With r2SCAN+rVV10, we obtain for HgCa$_{3}$ in Pnma, #62 (remark: the magnetic order is undecided) a net magnetic moment of 0.01 μB per atom.
Calculations on ordered Hg$_{0.25}$Zn$_{0.75}$Se in P-43m, #215 with DD-RSH-CAM with spin-orbit coupling yield a calculated band gap of 1.94 eV.
With r²SCAN, we obtain for Bi$_{2}$Pt$_{3}$S$_{2}$ in I2$_{1}$3, #199 a formation energy of -0.38 eV per atom.
With r2SCAN, against HSE06's band edges, we obtain for interstitial Ag in β-CdP2 in P43212 a defect's donor level, below the conduction-band bottom of 0.47 eV, a defect's acceptor level, above the valence-band top of 1.94 eV and a defect's deepest level, from the nearer band edge of 0.47 eV.
Calculations on the IrTaTi$_{4}$ (100) surface in P4/mmm, #123 with r²SCAN yield a surface energy of 2.30 J/m².
Calculations on the (31-1) surface of Y2Zr2N3 in C2/m (sites: 2) with RPA, on RPBE's structures yield an adsorption energy of CO in the RPA of -2.60 eV.
With r²SCAN, we obtain for Au$_{5}$Cu$_{2}$Pd$_{5}$ in C2/m, #12 a formation energy of -0.11 eV per atom.
With r²SCAN, we obtain for the Co$_{2}$GeO$_{4}$ (110) surface in Fd-3m, #227 a surface energy of 1.33 J/m².
With r²SCAN, we obtain for InMnCo$_{2}$ in Fm-3m, #225 a bulk modulus of 127 GPa.
Calculations on a S$_{\mathrm{i}}$ center in Th$_{5}$Pr$_{3}$As$_{8}$ in R-3m, #166 with r2SCAN+rVV10 (remark: sensitive to the k-mesh) yield a binding energy of one added S atom of 0.00 eV.
With PBEsol, we obtain for Y$_{8}$As$_{4}$S$_{3}$ in C2/m, #12 a shear modulus of 51 GPa and a Young's modulus of 128 GPa.
With r2SCAN+rVV10, we obtain for the Al$_{2}$Ni$_{3}$Ca (11-21) surface in P6/mmm, #191 (no spin) a work function of 4.08 eV.
Calculations on Ir on Pt's site in PtN2 in Pa-3 with the study of a defect (r2SCAN, against HSE06's band edges) yield a dopant's formation energy in mid-gap of -0.40 eV.
With r²SCAN, we obtain for the (0001) face of Cl3 Rb1 Sr1 in R-3, rhombohedral (atoms: as cut) a semilocal ionisation energy of 5.63 eV and a semilocal electron affinity of -0.30 eV.
With r²SCAN, we obtain for VTi$_{5}$C$_{5}$ in C2/m, #12 a net magnetic moment of 0.00 μB per atom.
With r²SCAN, we obtain for TaZr$_{15}$O$_{32}$ in I222, #23 (remark: the magnetic order is undecided) a net magnetic moment of 0.02 μB per atom.
Calculations on AlAg$_{2}$BSe$_{4}$ in I-4, #82 with r2SCAN+rVV10 yield a formation energy of -0.41 eV per atom.
Calculations on AlSrSiN$_{3}$ in P2$_{1}$, #4 with HSE06 yield a calculated least direct gap of 4.76 eV.
Calculations on Al$_{2}$Te$_{2}$Se in Imm2, #44 with r2SCAN+rVV10 yield a volume of 29.9 Å³ per atom.
Calculations on GaNbZr in P6$_{3}$/mmc, #194 with r²SCAN yield a mean surface energy of the equilibrium shape of 2.11 J/m², a share of the equilibrium shape on its main form of face of 45 %, a flatness of the equilibrium shape of 1, an elongation of the equilibrium shape of 1.02, a sphericity of the equilibrium shape of 0.96 and a formation energy of a 5 nm particle of -0.151 eV per atom.
With r²SCAN, we obtain for the CdPdMg (10-10) surface in P6$_{3}$/mmc, #194 (remark: perhaps lowered by a distortion) a surface energy of 1.00 J/m².
With PBEsol, we obtain for chalcopyrite GaCuTe$_{2}$ a formation energy of -0.23 eV per atom. As measured, it has a formation enthalpy of -168.2 kJ/mol.
Calculations on Sn$_{3}$Ti$_{7}$O$_{20}$ in Cmmm, #65 with evGW0 yield a calculated band gap of 3.79 eV.
Calculations on monoclinic HfO2 in P21/c with evGW0 from r2SCAN yield a least direct gap by evGW0 of 6.53 eV. As measured, HfO2 (P21/c) has a smallest direct gap of 5.61 eV (monoclinic, powder, 300 K, diffuse reflectance).
Calculations on Ti2GaN in P63/mmc with r2SCAN+rVV10 yield a calculated band gap of 0.00 eV.
With HSE06, we obtain for ordered Ba$_{0.75}$Sr$_{0.25}$O in Pm-3m, #221 a calculated least direct gap of 3.46 eV and a calculated band gap with spin-orbit coupling of 3.36 eV.
Calculations on In2TeS2 in I41md with r2SCAN+rVV10 yield a bulk modulus of 20 GPa.
With r²SCAN, we obtain for the BiInPd$_{6}$ (112) surface in P4/mmm, #123 a surface energy of 1.16 J/m².
With r²SCAN, we obtain for AlGe in P2$_{1}$/c, #14 a calculated band gap of 0.61 eV.
Calculations on orthorhombic ZnSiN2 in Pna21 with HSE06 yield a calculated least direct gap of 5.17 eV.
With r²SCAN, we obtain for the NiCoY (011) surface in Imma, #74 an adsorption energy of H by r2SCAN of -0.97 eV, an adsorption energy of N by r2SCAN of -1.80 eV and an adsorption energy of H less that of N by r2SCAN of 0.84 eV.
Calculations on Al$_{3}$O$_{3}$N in R-3m, #166 with HSE06 yield a calculated band gap of 5.89 eV.